tetragonal CuPmOS (P4/nmm, No. 129)
functional: DFT-HSE06
remark: 4f levels left out
computed band-gap energy: 2.85 eV

monoclinic ordered Cs0.5Na0.5ClO3 (C2/c, No. 15)
functional: DFT-HSE06
computed band-gap energy: 7.01 eV

PmPdSb (F-43m)
functional: DFT-HSE06
remark: 4f levels left out
computed band-gap energy: 0.46 eV

monoclinic SnY6Te3Se2 (C2/m, No. 12)
functional: r2SCAN+rVV10
computed band-gap energy: 0.00 eV

K2GeAs2 (Ibam)
functional: DFT-HSE06
computed band-gap energy: 1.57 eV

hexagonal Ta3SiS6 (P63/mcm, No. 193)
functional: DFT-HSE06
computed band-gap energy: 0.00 eV

delafossite CuEuO2
functional: DFT-HSE06
computed band-gap energy: 2.03 eV

monoclinic NpNaK2O4 (P2/m, No. 10)
functional: DFT-HSE06
computed band-gap energy: 3.31 eV

triclinic AgGaI4O12 (P-1, No. 2)
functional: r2SCAN+rVV10
computed band-gap energy: 3.12 eV

orthorhombic Fe5K3F15 (Pbam, No. 55)
functional: DFT-HSE06
computed band-gap energy: 0.00 eV

Ag5AsSe4 (P1)
functional: r2SCAN+rVV10
computed band-gap energy: 1.06 eV

Sr2YbIrO6 (P21/c)
functional: DFT-HSE06
computed band-gap energy: 0.82 eV

hexagonal PtNdSb (P63mc, No. 186)
functional: DFT-HSE06
remark: 4f levels left out
computed band-gap energy: 0.00 eV

rhombohedral In4MnCaSe8 (R3m, No. 160)
functional: DFT-HSE06
computed band-gap energy: 0.08 eV

monoclinic Al2ZnBr8 (C2/m, No. 12)
functional: DFT-HSE06
computed band-gap energy: 4.60 eV

tetragonal Au2AgMg (I4/mmm, No. 139)
functional: DFT-r2SCAN
computed band-gap energy: 0.00 eV

tetragonal Al2CS (I-42d, No. 122)
functional: GW (G0W0@r2SCAN)
computed band-gap energy: 2.97 eV

cubic Cu3SrO4 (Pm-3n, No. 223)
functional: r2SCAN+U
computed band-gap energy: 0.76 eV

orthorhombic Rh2Ni (Pmmm, No. 47)
functional: DFT-HSE06
computed band-gap energy: 0.00 eV

monoclinic Ti2AlAg2S6 (C2/m, No. 12)
functional: DFT-HSE06
computed band-gap energy: 1.28 eV

monoclinic C4H6O3S2 (P21/c, No. 14)
functional: DFT-HSE06
computed band-gap energy: 4.18 eV

monoclinic LaNaRb2Cl6 (P21/c, No. 14)
functional: r2SCAN+rVV10
computed band-gap energy: 5.42 eV

monoclinic RbVBP2O9H (P21/c, No. 14)
functional: DFT-HSE06
computed band-gap energy: 3.28 eV

Li2RuO3 (C2/m)
functional: DFT-r2SCAN
computed band-gap energy: 0.00 eV
lab value: Li2RuO3 (monoclinic dimerized honeycomb (valence bond crystal), P21/m): band gap 0.11 eV (single crystal, 300 K, infrared reflectance with Tauc-Lorentz fit)

BaGa2Se4 (I422)
functional: r2SCAN+rVV10
computed band-gap energy: 2.25 eV

orthorhombic CdCs3I5 (Pnma, No. 62)
functional: DFT-HSE06
computed band-gap energy: 3.90 eV

orthorhombic PdNi2Rb2S4 (Fmmm, No. 69)
functional: DFT-HSE06
computed band-gap energy: 2.14 eV

orthorhombic UPd3Rb2S6 (Fmmm, No. 69)
functional: DFT-HSE06
computed band-gap energy: 1.69 eV

tetragonal PdCoCaGe2 (I-4m2, No. 119)
functional: DFT-r2SCAN
computed band-gap energy: 0.00 eV

monoclinic UCa2Rb2Se6 (C2/m, No. 12)
functional: r2SCAN+rVV10
computed band-gap energy: 1.00 eV

Pb2SmAl3O8 (Pn-3m)
functional: DFT-HSE06
remark: 4f levels left out
computed band-gap energy: 4.07 eV

trigonal PuYBaO6 (P-31c, No. 163)
functional: r2SCAN+U
computed band-gap energy: 2.22 eV